Computed values

Q: What does HSE03 give for ordered Sc0.6Ga0.4N (#139)?
A: The calculated band gap is 1.37 eV.

Q: What does r²SCAN give for Au3Sn (#225) (on the lattice of Au3Pb)?
A: The density of states within about 0.2 eV of the Fermi level is 0.195 states/eV per atom and the mean Fermi velocity is 12.02 10⁵ m/s.

Task: estimate the MACE-MPA-0 (machine-learned potential) result for B2 ScAl (Pm-3m).
Answer: bulk modulus 85 GPa

Experimentally, MgSiN2 (Pna21) has a static permittivity of 9.5 (powder).
Q: What does GGA-PBE give for chalcopyrite MgSiN2?
A: The static dielectric constant is 9.0.

Task: estimate the SevenNet-0 (machine-learned potential) result for FeNiB2 (#31) (-1% biaxial strain in the (001) plane).
Answer: volume 8.0 Å³/atom

As measured, LaH3 (Fm-3m) has a = 5.604 Å (cubic, 298 K, extrapolated from high temperature data) and a density of 5.26 g/cm³.
Task: estimate the GGA-PBE result for fcc LaH3.
Answer: lattice constant a 5.570 Å, density 5.454 g/cm³, mean distance to the nearest neighbour 2.412 Å, shortest distance from La to its first shell of neighbours 2.412 Å and longest distance from La to its first shell of neighbours 2.412 Å

Q: What does PET-OMAD-S (machine-learned potential) give for CoAgAl (I4mm) (+0.8% uniaxial strain along [001])?
A: The energy relative to the unstrained cell is 0.168 meV/atom and the uniaxial stress, positive in tension is 0.609 GPa.

Q: What does PBE+D3(BJ) give for ordered W0.5Mo0.5SSe (#156) (-1.5% biaxial strain in the (0001) plane)?
A: The volume is 18.0 Å³/atom.

Task: estimate the GGA-PBEsol result for CaB2SnO6 (R-3).
Answer: electron effective mass 0.69 m_e

Q: What does MACE-MPA-0 (machine-learned potential) give for Cs2K3CuO2Te (#115)?
A: The volume is 33.9 Å³/atom.

Q: What does GGA-PBEsol give for MgCdZrGeO6 (#146)?
A: The formation energy is -2.36 eV/atom.

Task: estimate the r²SCAN result for ordered WSe0.5Te1.5 (#156) (-1.2% uniaxial strain along [11-20]).
Answer: calculated band gap 0.86 eV

Task: estimate the PBE+D3(BJ) result for CuAuClI (#25).
Answer: volume 23.6 Å³/atom

Q: What does SevenNet-0 (machine-learned potential) give for CaCdS2O8 (#38)?
A: The volume is 13.0 Å³/atom.

As measured, Ga2AlN3 (alloy, P63mc) has a band gap of 4.09 eV (film, photoluminescence peak).
Q: What does GGA-PBEsol give for Ga2AlN3 (#156) (+2.4% uniaxial strain along [0001])?
A: The calculated smallest direct gap is 2.099 eV.

Q: What does LDA give for TiSnS4 (#74) (+0.5% uniaxial strain along [001])?
A: The energy relative to the unstrained cell is 0.077 meV/atom and the uniaxial stress, positive in tension is 0.249 GPa.